First-principles data

Task: estimate the GGA-PBEsol result for a neutral Al-site vacancy (site 1 of 5) in GaAl<sub>5</sub>N<sub>6</sub> (space group P3m1, No. 156) (supercell size: 48 atoms, reference: pure elements).
Answer: formation energy 9.27 eV

Q: What does GGA-PBEsol give for the (10-10) facet of Hf<sub>2</sub>TiC<sub>3</sub> (space group P-3m1, No. 164) (5.5 Å thick)?
A: The mean distance to the nearest neighbour is 2.075 Å, the distance between the film's outermost nuclei is 4.190 Å and the shortest distance between two atoms is 1.991 Å.

Task: estimate the BLYP result for the (11-20) facet of Ti<sub>2</sub>PtNiGe<sub>2</sub> (space group R3m, No. 160) (6.1 Å thick) (remark: doubtful: it includes the strain energy of another functional's geometry).
Answer: surface energy 1.71 J/m2

Q: What does BLYP give for the (100) facet of ordered TiGe<sub>0.5</sub>Si<sub>1.5</sub> (space group C2, No. 5) (8.4 Å thick) (remark: doubtful: it includes the strain energy of another functional's geometry)?
A: The surface energy is 1.12 J/m2.

Q: What does r2SCAN+rVV10 give for a neutral O-site vacancy (next to 1 Pb and 3 Sn) in PbSnO<sub>2</sub> (space group Pmm2, No. 25) (supercell size: 24 atoms, reference: pure elements) (remark: doubtful: it includes the strain energy of another functional's geometry)?
A: The formation energy is 4.41 eV.

Q: What does GGA-PBE give for an atomically thin sheet of BiSbSe<sub>3</sub>?
A: The mean electron effective mass is 0.12 m_e.

Task: estimate the GGA-PBE result for the (001) facet of wolframite indium niobate (5.2 Å thick).
Answer: electron affinity 4.41 eV

Q: What does r2SCAN+D3(BJ)+SOC give for the (100) facet of epsilon-Ag<sub>3</sub>Sn (space group Pmmn, No. 59) (7.3 Å thick)?
A: The density of states within about 0.2 eV of the Fermi level is 0.293 states/eV per atom.

Q: What does GGA-PBE give for Cu substituting for Co (site 2 of 2) in Co2PtPdSi2 (space group P-4m2) (25% Cu)?
A: The lattice constant a is 3.924 Å, the lattice constant c is 5.490 Å, the mean distance from the doped site to its 4 nearest neighbours is 2.400 Å and the change in volume per atom is 1.592 %.

As measured, bulk CdSe (zincblende, F-43m) has a band gap of 1.7 eV (300 K).
Q: What does LAK give for the (110) surface of zinc-blende CdSe (space group F-43m) (13.2 Å film)?
A: The theoretical band gap is 1.71 eV.

Task: estimate the GGA-PBE result for Al<sub>3</sub>Sn (space group I4/mmm, No. 139).
Answer: density of states within about 0.4 eV of the Fermi level 0.465 states/eV per atom

Q: What does GGA-PBE give for the (100) surface of Ru3RhCo2Al6 (space group P2/m) (6.2 Å film) (remark: doubtful: it includes the strain energy of another functional's geometry)?
A: The surface energy is 2.40 J/m2.

Q: What does r²SCAN give for TaWSi<sub>4</sub> (space group P-1, No. 2)?
A: The bulk modulus is 211 GPa.

Q: What does PBE+D3(BJ) give for Hf<sub>2</sub>TiS<sub>6</sub> (space group C2/m, No. 12)?
A: The mean spacing of the layers is 5.694 Å.

In the lab, WMoSe4 (alloy, P63/mmc) shows a smallest direct gap of 1.56 eV (optical absorption at room temperature).
Q: What does HSE06@PBE give for WMoSe4 (space group Cc)?
A: The theoretical smallest direct gap is 1.439 eV.

Q: What does r²SCAN give for ordered Hf<sub>0.5</sub>Zr<sub>0.5</sub>N (space group R-3m, No. 166)?
A: The lattice constant a is 3.209 Å and the lattice constant c is 15.88 Å.

In the lab, Cu3Se2 (P-421m) shows a = 6.402, c = 4.276 Å (umangite, tetragonal) and a density of 6.59 g/cm³ (umangite, calculated from unit cell, X-ray cell).
Task: estimate the GGA-PBE result for Cu3Se2 (space group P-421m).
Answer: lattice constant a 6.389 Å, lattice constant c 4.374 Å, density 6.483 g/cm³, mean distance to the nearest neighbour 2.463 Å and shortest distance between two atoms 2.442 Å

Q: What does DFT-LDA give for VPtSSe<sub>3</sub> (space group Pm, No. 6) (remark: doubtful: it includes the strain energy of another functional's geometry)?
A: The formation energy is -0.55 eV/atom.

Task: estimate the DFT-LDA result for the (11-20) facet of Zr<sub>2</sub>IrAuSn<sub>2</sub> (space group R3m, No. 160) (4.5 Å thick).
Answer: surface energy 1.91 J/m2

Q: What does SevenNet-0 (machine-learned potential) give for an atomically thin sheet of Ge<sub>2</sub>Sb<sub>4</sub>SeTe<sub>7</sub> (space group Cm, No. 8) (1L) (remark: doubtful: it includes the strain energy of another functional's geometry)?
A: The formation energy is -0.15 eV/atom.

In the lab, AuSn2 (Pbca) shows a formation enthalpy of -42.61 kJ/mol (solution calorimetry).
Task: estimate the MACE-MPA-0 (machine-learned potential) result for AuSn<sub>2</sub> (space group Pbca, No. 61).
Answer: formation energy -0.13 eV/atom

Q: What does DFT-LDA give for the (100) facet of LiC (space group Immm, No. 71) (9.1 Å thick)?
A: The theoretical band gap is 3.18 eV.

Task: estimate the GGA-PBE result for a neutral Li-on-Ta antisite in Li2TaNbO6 (space group R3) (40-atom cell, from the pure elements).
Answer: formation energy 12.39 eV

In the lab, MgSiO3 (Pbca) shows a Poisson's ratio of 0.215 (295 K, Voigt-Reuss-Hill average of measured elastic constants). In the lab, MgSiO3 (bridgmanite, Pnma) shows a longitudinal speed of sound of 10.94 km/s. In the lab, MgSiO3 (enstatite, Pbca) shows a Debye temperature of 731 K (298 K, from elastic constants, from room-temperature elastic moduli). In the lab, MgSiO3 (perovskite, Pnma) shows a transverse speed of sound of 6.69 km/s (298 K, isotropic average).
Task: estimate the GGA-PBE result for magnesium metasilicate (space group R32, No. 155).
Answer: elastic constant C44 119.0 GPa, highest zone-centre vibration of the computed cell 801.4 cm⁻¹, Poisson's ratio (Hill average) 0.251, longitudinal speed of sound in a polycrystal 9.874 km/s, transverse speed of sound in a polycrystal 5.694 km/s and elastic Debye temperature 907.4 K